Measurements on PtHg2 (P4/mmm) find a = 4.68, c = 2.91 Å. Within HSE06+D3, PtHg2 (space group P4/mmm, No. 123) is found to have a cell length a of 4.661 Å and a cell parameter along the c axis of 2.938 Å.
Experimentally, UB4 (P4/mbm) has a = 7.08, c = 3.98 Å (D1e). Within optB86b-vdW, UB4 (space group P4/mbm) is found to have a cell length a of 7.016 Å and a cell parameter along the c axis of 3.943 Å.
In experiments on SbSeI (Pnma), a = 8.708, b = 4.131, c = 10.422 Å (on the paper's own axes). SbSeI (space group Pnma, No. 62) was studied in HSE06, where its cell length a equals 9.128 Å, its cell parameter along the b axis equals 4.158 Å and its cell parameter along the c axis equals 10.994 Å.
In experiments on RbTiO(PO4) (Pna21), a = 12.963, b = 6.503, c = 10.562 Å (293 K, diffraction, on the paper's own axes). Within optB86b-vdW, RbTiO(PO4) (space group Pna21) is found to have a cell length a of 12.994 Å, a cell parameter along the b axis of 6.531 Å and a cell parameter along the c axis of 10.563 Å.